Computed values

crystal, symmetry, functional, bulk modulus B [GPa], experiment
SnGePb4, P3m1, r²SCAN, 34, -
γ-Ni, -, DFT-LDA, 259, bulk modulus = 186 GPa (300 K)
Zn6STe5, Cm, PET-MAD-S 1.6+D3(BJ) (machine-learned potential), 53, -
TaWCo6, P-6m2, SevenNet-l3i5 (machine-learned potential), 290, -
GeC3, P-4m2, PET-OMAD-S (machine-learned potential), 263, -
L12 Fe3Au, -, GGA-PBEsol, 203, -
LiInS2, P3m1, GGA-PBE, 32, -
Ba2ZrSnO6, P4/mmm, PET-MAD-S 1.6 (machine-learned potential), 153, -
InGaAl2O6, R3, GGA-PBE, 191, -
EuGe2-type BaSi2, -, GGA-PBEsol, 57, "BaSi2 (Pnma): bulk modulus = 27.94 GPa (powder, high-pressure X-ray diffraction)"
Pb2GeSiO8, Pmmm, SevenNet-l3i5 (machine-learned potential), 151, -
Au3Ag3Sn2, Amm2, MACE-MPA-0 (machine-learned potential), 76, -